Computed values

Within HSE06, O$_7$Sr$_2$Ta$_2$ in Fd$\bar{3}$m is found to have a calculated least direct gap of 3.08 eV. Experiment gives O7Sr2Ta2 (Cmcm) a band gap of 4.6 eV.

Within Boltzmann equation in the hybrid HSE06, Mg2VN3 in Cmc21 (temperature: 300) is found to have a mean lattice thermal conductivity at 300 K by the Boltzmann equation in HSE06 of 33.88 W/(m K), a lattice thermal conductivity in its worst direction at 300 K by the Boltzmann equation in HSE06 of 29.67 W/(m K), a ratio of the best direction's lattice thermal conductivity to the worst's at 300 K by the Boltzmann equation in HSE06 of 1.23, a mean width of the phonons, as a share of their frequency, at 300 K by the Boltzmann equation in HSE06 of 0.78 % and a share of the lattice thermal conductivity that is tunnelling between modes at 300 K by the Boltzmann equation in HSE06 of 1.03 %.

Within r²SCAN+rVV10, CsCdIn3 in I4mm is found to have a density of 6.30 g/cm³, an energy above competing phases of 58 meV/atom, a cohesive energy of 2.18 eV/atom and a states at Fermi level of 0.48 per eV per atom.

Within r2SCAN, C$_3$Nb$_2$Zr in Immm is found to have a density of 7.35 g/cm³, an energy above competing phases of 16 meV/atom, a cohesive energy of 7.67 eV/atom and a states at Fermi level of 0.31 per eV per atom.